1. MnCo2ZnAl4 (space group R-3m): r²SCAN density 5.65 g/cm³, energy above competing phases 124 meV/atom, cohesive energy 3.82 eV/atom, states at Fermi level 0.36 per eV per atom
2. MnRhTe (space group F-43m): r²SCAN largest atomic moment 4.06 μB, magnetisation 0.83 T, size of the spin polarisation at Fermi level 65 %, lead of parallel spins over the best other order 21 meV per magnetic atom
3. Ca5Pd3Te2 (space group Cmcm): r²SCAN volume 27 Å³ per atom
4. α-NiS (space group P6_3/mmc): HSE06 calculated band gap 2.2 eV; vs lab value: band gap 0.15 eV (hexagonal NiAs-type, low-temperature phase, single crystal, optical reflectivity)
5. CsCoO2 (space group I-42d): r2SCAN+U magnetic moment 0.0 μB per atom
6. Nd3Mn3Fe8B4 (space group P6/mmm): r²SCAN (remark: 4f moments left out) lead of parallel spins with both orders on one structure 26.6 meV per magnetic atom, change of the lead of parallel spins for each 1% more volume -0.45 meV per magnetic atom, excess volume of parallel spins over the opposed order -0.24 %, size of the moments with parallel spins over that in the opposed order 1.00
7. VPS3 (space group Pnnm): HSE06 calculated least direct gap 2.41 eV
8. hexagonal close-packed Ir, spin polarization neglected: r²SCAN formation energy 0.1 eV per atom
9. KPd6TiS8 (space group Pm-3): r²SCAN density 5.60 g/cm³, cohesive energy 4.07 eV/atom, states at Fermi level 0.417 per eV per atom
10. Re3Si (space group R-3c): PBEsol magnetic moment 0.0 μB per atom
11. Li5Mn3Fe2N5 (space group Pmn2_1): LDA formation energy -0.7 eV per atom
12. K3SbTe4 (space group I-43m): r2SCAN+rVV10 volume 38 Å³ per atom
13. MoTeSe (space group Cm): r2SCAN+rVV10 formation energy -0.5 eV per atom
14. AgHg2GaS4 (space group I-4): r²SCAN magnetic moment 0.0 μB per atom
15. Mg3NiSb (space group R3m): r2SCAN+rVV10 (remark: the magnetic order is undecided) largest atomic moment 0.43 μB, magnetisation 0.02 T, size of the spin polarisation at Fermi level 12 %, lead of parallel spins over the best other order 3 meV per magnetic atom
16. monoclinic Cu2GeS3: HSE06 calculated band gap 1.2 eV; vs lab value: band gap 1.59 eV (exciton photoluminescence)
17. MnAlSi (space group Pnma): r²SCAN volume 12 Å³ per atom
18. K8SrCaW4ReO20(AsO4) (space group P1): GW (G0W0 from r2SCAN) calculated band gap 6.1 eV
19. CuMgMnPtSe4 (space group P-4m2): r²SCAN largest atomic moment 4.18 μB, magnetisation 0.00 T, size of the spin polarisation at Fermi level 0.00 %, lead of parallel spins over the best other order -9 meV per magnetic atom
20. Ca15CrMn2Bi6N6 (space group P4/mmm): r2SCAN+rVV10 shear modulus 50.6 GPa, Young's modulus 120 GPa
21. Be2SiO4 (space group I-42d): G0W0 from r2SCAN, before the exciton calculated band gap by G0W0, before the exciton 9.60 eV
22. SmCo2Be2 (space group I4/mmm): r²SCAN density 6.97 g/cm³, states at Fermi level 0.24 per eV per atom
23. Pd2CoSi (space group Pnma), (101) surface plane: r²SCAN surface energy 1.6 J/m²
24. ZnGaSnSb3 (space group C222): r2SCAN+rVV10 calculated least direct gap 0.12 eV
25. LaVS4 (space group P1): r2SCAN+rVV10 volume 21 Å³ per atom
26. AuNbSe4 (space group C2/m): r2SCAN+rVV10 density 7.10 g/cm³, energy above competing phases 81 meV/atom, cohesive energy 4.05 eV/atom, states at Fermi level 0.39 per eV per atom
27. Be3Al6GeSi2N12 (space group Pc): r²SCAN formation energy -1.4 eV per atom
28. SrTiCu (space group P4/nmm): r²SCAN volume 28 Å³ per atom
29. Zr6MnBi2 (space group P-62m): r²SCAN formation energy -0.3 eV per atom
30. Cu2Zn3O4 (space group Pca2_1): r²SCAN volume 12 Å³ per atom
31. ScTi3N5 (space group Cmcm): r2SCAN+rVV10 formation energy -1.9 eV per atom
32. marcasite LiO2 (space group Pnnm), (101) surface plane: r²SCAN surface energy 0.3 J/m²